We ran HSE06@PBE on a sheet of Sb4S3SeTe2 (-2.4% uniaxial strain in its plane, at right angles to a shortest lattice vector) and found that its theoretical smallest direct gap is 1.278 eV.
We ran GW (G0W0 from PBE) on ordered Sc₀.₂₅Al₀.₇₅N (Pm-3m) and found that its theoretical band gap is 3.59 eV.
We ran PBE+U on Eu2SnO4 (P42/ncm) and found that its volume is 15.4 Å³/atom.
When Ti3B2Si (P63/mmc) is calculated with PET-OMAD-S (machine-learned potential), the shear modulus (Hill average) is 69.53 GPa, the Young's modulus (Hill average) is 180.1 GPa, the elastic constant C11 is 193.3 GPa, the elastic constant C12 is 110.3 GPa, the elastic constant C13 is 119.4 GPa and the elastic constant C33 is 243.9 GPa.
We ran PBEsol on SnTiBa₂O₆ (P4mm) (uniaxially strained by +3% along [110]) and found that its mean transverse strain is -0.796 %.
When CsF (Fm-3m) is measured, the highest zone-centre phonon is 127 cm⁻¹ (film, far-infrared transmission). We ran r²SCAN on rock salt CsF (Fm-3m) (remark: without LO-TO splitting) and found that its highest zone-center phonon frequency is 127 cm-1.
We ran PBE on Zn₃SSeTe (P3m1) and found that its volume is 24.3 Å³/atom.
When WO₃ (Pm-3m) (biaxially strained by +1.6% in the (110) plane) is calculated with r²SCAN, the energy relative to the unstrained cell is 9.534 meV/atom and the mean in-plane stress, positive in tension is 7.052 GPa.
When PbAs₂S₂Te₂ (R3m) (fixed PbSb₂S₂Te₂ cell) is calculated with rev-vdW-DF2, the mean distance to the nearest neighbour is 2.874 Å and the mean distance from the As site to its first shell of neighbours is 2.840 Å.
We ran r²SCAN on NbTa₂HfO₈ (Imm2) (biaxially strained by -0.8% in the (100) plane) and found that its theoretical band gap is 0.00 eV.
We ran PET-OMat-S (machine-learned potential) on NbTaK₂O₆ (P4/mmm) (uniaxially strained by -1.2% along [001]) and found that its lowest optical phonon at the zone centre (negative if imaginary) is -185.8 cm⁻¹.
When InYO₃ (R3c) is calculated with PBEsol, the formation energy is -2.64 eV/atom.
When ordered Ga₀.₇₅Al₀.₂₅N (Pm) (biaxially strained by -1.5% in the (001) plane) is calculated with PET-OMAD-S (machine-learned potential), the volume is 10.9 Å³/atom.
We ran SevenNet-0 (machine-learned potential) on MnCoErSi₂ (I-4m2) (remark: not the ground state) and found that its volume is 15.0 Å³/atom.
When Al₃BN₄ (P-43m) (biaxially strained by +1.2% in the (001) plane) is calculated with r²SCAN, the volume is 9.4 Å³/atom.
We ran SevenNet-l3i5 (machine-learned potential) on Pd₃Pt₃Fe₂ (P4mm) and found that its bulk modulus is 220 GPa.
When CuCoTi₂ (P2₁/m) is calculated with AM05, the density of states within about 0.2 eV of the Fermi level is 1.010 states/eV per atom.
We ran PBE on Re2S3Se (P3m1) and found that its density of states at the Fermi level is 0.950 states/eV per atom and its largest spin moment on one atom is 0.000 μB.
When Cs₂Ge₂Cl₃Br₃ (Cm) (under an applied pressure of 1 GPa) is calculated with PBEsol, the volume is 30.3 Å³/atom.
When 4H-Ge (under biaxial strain of +2.25% in the (10-10) plane, other dimensions fixed) is calculated with Tersoff (force field), the lowest optical phonon at the zone centre (negative if imaginary) is 74.32 cm⁻¹.
We ran PBEsol on MoWTaSi₆ (Cm) and found that its volume is 13.7 Å³/atom.
In experiments on CdNi2Pr2 (P4/mbm), the volume is 21.60 Å³/atom (diffraction). When CdNi₂Pr₂ (P4/mbm) is calculated with PBE, the volume is 22.1 Å³/atom.
When RhRu₉ (P-6m2) (biaxially strained by -1% in the (0001) plane) is calculated with r²SCAN, the density of states within about 0.2 eV of the Fermi level is 0.804 states/eV per atom, the energy relative to the unstrained cell is 5.818 meV/atom and the mean in-plane stress, positive in tension is -7.273 GPa.
We ran PBE on chalcopyrite ZnGeAs2 (I-42d) (+0.5% uniaxial strain along [001]) and found that its lowest optical phonon at the zone centre (negative if imaginary) is 66.33 cm⁻¹.